DFT results

According to DFT (LDA), CuIn3P2S2 (space group P-4m2) has a calculated band gap of 0.00 eV.

At the DFT-HSE06 level, Si2Se3S (space group C2) shows a calculated band gap of 3.48 eV.

At the DFT-HSE06 level, Sr2HgO3 (strontium mercury oxide) (space group R-3m) shows a calculated band gap of 3.73 eV.

At the DFT-r2SCAN level, Cs3Rb2LiSb2 (cesium rubidium lithium antimonide) (space group R-3m) shows a calculated band gap of 1.33 eV.

According to B3PW91, sodium hexafluorotantalate (space group Fm-3m) has a calculated band gap of 8.76 eV.

At the TPSS level, Cu2CdGeSe3Te (space group Cm) (+0.5% uniaxial strain along [010]) shows a calculated band gap of 0.00 eV.

According to r2SCAN+SOC, ZnAl2SnBi4 (space group I-42m) has a calculated band gap of 0.00 eV.

At the HSEsol level, V4Te7Se (space group P3m1) shows a calculated band gap of 0.00 eV.

According to optB88-vdW, Mo5S2Se6Te2 (space group P3m1) has a calculated band gap of 0.00 eV.

At the DD-r2SCANH level, Ba3AsBr3 (space group Pm-3m) (on the lattice of Sr3AsBr3) shows a calculated band gap of 1.60 eV.

According to r2SCAN+SOC, ZrAuGa (space group P63mc) has a calculated band gap of 0.00 eV.

At the AM05 level, ZrCoNiSi2 (zirconium cobalt nickel silicide) (space group I-4m2) shows a calculated band gap of 0.00 eV.

According to HSE12, magnesium cyanamide (space group R-3m) (+2.25% biaxial strain in the (0001) plane, other dimensions held) has a calculated band gap of 5.62 eV.

At the DFT-r2SCAN level, Ga2SeSTe (space group Cc) shows a calculated band gap of 2.26 eV.

According to mBEEF, intermetallic BaLa3Pd (space group Pm-3m) (on the lattice of BaSr3Pd) has a calculated band gap of 0.00 eV.

Measurements on PtS (P42/mmc) find an optical gap of 0.8 eV (300 K, direct). At the MN12-SX level, cooperite (platinum(II) sulfide) shows a calculated band gap of 1.88 eV.

According to DFT-HSE06, Ga4AlBN6 (space group R3) (-1% uniaxial strain along [0001]) has a calculated band gap of 4.17 eV.

According to DFT-HSE06, Sb4AlNAs4 (space group I-4) (-0.5% uniaxial strain along [110]) (remark: doubtful) has a calculated band gap of 0.29 eV.

At the HISS+SOC level, nickel diselenide (space group P-3m1) (-2.4% biaxial strain in the (0001) plane) shows a calculated band gap of 0.00 eV.

At the DD-r2SCANH level, Cs2SrMgI2Br4 (space group I4/mmm) (on the lattice of Cs2CaMgI2Br4) shows a calculated band gap of 6.60 eV.

According to DFT (LDA), intermetallic Ta3Pt4Cu (space group Pmmm) has a calculated band gap of 0.00 eV.

At the HSE06+D3(BJ) level, LaIBr2 (space group Cmc21) (-1% uniaxial strain along [100]) shows a calculated band gap of 3.38 eV.

At the LDA (VWN) level, intermetallic Y3ZnHgIn (space group I4/mmm) shows a calculated band gap of 0.00 eV.

At the HISS+SOC level, GaAlB2P4 (space group Amm2) (on the lattice of GaAlB2As4) shows a calculated band gap of 2.02 eV.

At the DFT-HSE06 level, CsTiO6I (space group P312) shows a calculated band gap of 3.66 eV.

Experimentally, unstrained BeS (F-43m) has a band gap of 5.5 eV. According to QSGW, zincblende beryllium sulfide (space group F-43m) (-2% biaxial strain in the (110) plane) has a calculated band gap of 4.70 eV.

At the DFT-HSE06 level, intermetallic Ag2CuAl3 (space group Cmmm) (on the lattice of Ru2CuAl3) shows a calculated band gap of 0.00 eV.

According to DFT (LDA), Ba2CaB2Se4S2 (space group P-1) has a calculated band gap of 1.70 eV.

According to optB86b-vdW, ZnSbAs (space group P3m1) has a calculated band gap of 0.00 eV.

At the OFR2 level, Pt4TeS3 (space group Pm) shows a calculated band gap of 0.00 eV.

According to DFT-PBEsol, Al3NAs2 (space group I-4m2) (at 4 GPa) has a calculated band gap of 0.38 eV.

Measurements on AlSb (F-43m) find a band gap of 1.6 eV. At the DFT-HSE06 level, wurtzite aluminum antimonide shows a calculated band gap of 1.64 eV.